Computed values

With r2SCAN, we obtain for the (110) B2 TiFe surface (16.5 Å film) an average nearest-neighbor distance of 2.496 Å, a film thickness (nucleus to nucleus) of 14.63 Å and a shortest interatomic distance of 2.386 Å.
With PBE, we obtain for a film, in (0001) orientation, of In2O3 (about 10 Å thick) an electron affinity χ of 5.05 eV.
Calculations on a neutral vacant oxygen site (site 3 of 4) in MnZnO2 (space group P1, triclinic) (32-atom cell) with HSE06 yield a theoretical width of the largest electronic gap close to E_F of 2.439 eV, a theoretical HOMO-LUMO gap of 2.439 eV, a total spin moment per cell of 0.000 Bohr magnetons and a maximum spin magnetic moment on a single atom of 4.025 Bohr magnetons.
With r²SCAN+D4, we obtain for In2GaS4 (space group P3m1) a density of electronic states g(E) within roughly 0.2 eV on either side of the Fermi level of 0.421 states/eV per atom.
Calculations on NaSnP (space group P63mc, hexagonal) with HSE06@PBE yield a theoretical width of the largest electronic gap close to E_F of 1.054 eV and a theoretical HOMO-LUMO gap of 1.054 eV. As measured, NaSnP (P63mc) has a band gap of 0.95 eV (powder, diffuse reflectance).
Calculations on a neutral vacant arsenic site (next to 1 Al and 3 In) in In3GaAlAs5 (space group Cm, monoclinic) (30-atom cell) with PBE0 (remark: doubtful) yield a total spin moment per cell of 0.998 Bohr magnetons.
With PBEsol+D3, we obtain for CsNaSe (space group F-43m, cubic) an average volume per atom of 38.5 Å³/atom. Experiment gives CsNaSe (P4/nmm) a volume of 33.56 Å³/atom (diffraction).
Calculations on a two-dimensional crystal of NbWTe4 (under +3% of biaxial strain in its plane) with PBEsol yield a theoretical width of the largest electronic gap close to E_F of 0.682 eV and a theoretical HOMO-LUMO gap of 0.000 eV.
Calculations on the (11-20) surface of AgSnTeSe (space group R3m) (4.2 Å film) with WC (remark: doubtful: it includes the strain energy of another functional's geometry) yield an E_surf of 0.39 J/m^2.
With PBE, we obtain for the (110) TaRuNiAl surface (space group P4mm, tetragonal) (8.6 Å film) an average nearest-neighbor distance of 2.538 Å, a film thickness (nucleus to nucleus) of 6.789 Å and a shortest interatomic distance of 2.473 Å.
With PBE, we obtain for a neutral vacant lithium site (site 2 of 4) in NaLiS2 (space group P3m1, trigonal) (48-atom cell, from the pure elements) an E_form of 2.22 eV.
With PBE+D3(BJ), we obtain for a neutral Se-on-W antisite (next to 6 Se) in WSeS (space group P-6m2) (24-atom cell) (remark: doubtful) a total spin moment per cell of 0.001 Bohr magnetons and a maximum spin magnetic moment on a single atom of 0.000 Bohr magnetons.
Calculations on Cd6S5Te (space group P1, triclinic) with Stillinger-Weber (force field) yield an average volume per atom of 26.2 Å³/atom.
With Stillinger-Weber (force field), we obtain for Hg5S4Se (space group I-4m2, tetragonal) an average volume per atom of 25.7 Å³/atom.
With LDA, we obtain for neutral silicon on the carbon site (site 2 of 3) in moissanite-6H (SiC) (48-atom cell, C-rich) (remark: doubtful: it includes the strain energy of another functional's geometry) an E_form of 4.61 eV.
With r2SCAN, we obtain for a nitrogen-on-oxygen substitution (next to 1 W) in WO3 (space group P-421m, tetragonal) (8.33% N) a total spin moment per cell of 1 Bohr magnetons.